Bi2Sb2SeTe5 in Cm by PBE+D3(BJ) => atomic volume 31.7 Å³/atom
tetragonal Ba<sub>2</sub>HfZrO<sub>6</sub> in P4/mmm, no. 123, -0.8% (110) biaxial strain by SCAN => atomic volume 14.4 Å³/atom
tetragonal GaAlP<sub>2</sub> in P-4m2, no. 115 by GFN1-xTB (tight binding) => atomic volume 22.0 Å³/atom
tetragonal Sc<sub>2</sub>V<sub>2</sub>NiCu in P4/mmm, no. 123 by PET-OMat-S (machine-learned potential) => atomic volume 15.8 Å³/atom
rosiaite-type PbSb<sub>2</sub>O<sub>6</sub> by PET-OMat-S (machine-learned potential) => atomic volume 15.3 Å³/atom [expt.: volume 14.49 Å³/atom (diffraction)]
tetragonal TaSi<sub>4</sub>Ge<sub>5</sub> in I-4m2, no. 119 by SevenNet-0 (machine-learned potential) => atomic volume 22.3 Å³/atom
rhombohedral Al<sub>7</sub>P<sub>2</sub>As<sub>5</sub> in R3m, no. 160, -0.5% (0001) biaxial strain by PET-MAD-S 1.6 (machine-learned potential) => atomic volume 22.1 Å³/atom
ScIn2GaO6 in R3 by DFT-LDA => atomic volume 11.4 Å³/atom
monoclinic Li<sub>2</sub>PdO<sub>2</sub> in C2, no. 5 by DFT (PBE) => atomic volume 10.8 Å³/atom [expt.: Li2PdO2 (Immm): volume 10.41 Å³/atom (diffraction)]
ZnPb in P-6m2 by DFT (PBEsol) => atomic volume 23.6 Å³/atom
rutile GeO<sub>2</sub> in P4<sub>2</sub>/mnm, no. 136 by PBE+D3(BJ) => atomic volume 9.6 Å³/atom [expt.: volume 9.22 Å³/atom (diffraction)]
LaCeH6 in R-3m, -3.6% biaxial strain in the (11-20) plane by DFT (PBEsol) => atomic volume 9.5 Å³/atom
trigonal Hf<sub>2</sub>WMo<sub>3</sub>N<sub>6</sub> in P3m1, no. 156, -0.75% (0001) biaxial strain by r2SCAN meta-GGA => atomic volume 10.5 Å³/atom
rhombohedral Ca<sub>2</sub>F<sub>3</sub>Cl in R3m, no. 160, under 2 GPa pressure by DFT (PBE) => atomic volume 16.8 Å³/atom
trigonal Mg<sub>2</sub>SSe in P3m1, no. 156 by DFT-LDA => atomic volume 24.1 Å³/atom
tetragonal TaSbO<sub>5</sub> in I4mm, no. 107 by DFT (PBEsol) => atomic volume 18.5 Å³/atom